With PBEsol, we obtain for monoclinic NbFe2Au8 intermetallic (space group C2/m) a density of 16.66 g/cm3, an average nearest-neighbour interatomic distance of 2.728 Å, an a-axis lattice constant of 14.57 Å, a b-axis length of 3.947 Å, a c-axis lattice parameter of 6.387 Å and a β (conventional cell) of 105.0 degrees.

Calculations on Yb3InC (space group Pm-3m) with r²SCAN (remark: doubtful: two programs disagree under PBEsol) yield an a-axis lattice constant of 4.977 Å and an average nearest-neighbour interatomic distance of 2.695 Å.

With r²SCAN, we obtain for Hf3VO8 (space group P-4m2) a calculated energy gap of 0.00 eV.

With PBEsol, we obtain for orthorhombic SmYCo intermetallic (space group Immm) (remark: doubtful) a largest Y–ligand distance in the first coordination shell of 2.754 Å.

As measured, Li3TaO4 (C2/c) at ambient pressure has a volume of 9.43 Å³/atom (293 K, diffraction). With PET-MAD-S 1.6 (machine-learned potential), we obtain for orthorhombic Li3TaO4 (lithium tantalum oxide) (space group Pmn2_1) (at 7.5 GPa) a volume of 9.7 A^3/atom.

With HSE06, we obtain for ilmenite CdO3Sn (space group R-3) (uniaxially strained by +1.2% along [1-100]) a volume of 13.0 A^3/atom.

Calculations on tetragonal Pb2Sb4SiSn (space group I-4) (at 3 GPa) with optB88-vdW yield a volume of 28.3 A^3/atom.

Calculations on tetragonal Sc2MnCdC (scandium manganese cadmium carbide) (space group P4/mmm) with PET-OMat-S (machine-learned potential) (remark: not the ground state) yield an elastic constant C44 of 68.55 GPa, an isotropic Poisson ratio (VRH) of 0.222, a polycrystalline longitudinal elastic wave velocity vl of 5.978 km s⁻¹, a polycrystalline transverse sound velocity of 3.574 km s⁻¹ and a Debye temperature ΘD from the average sound velocity of 466.2 K.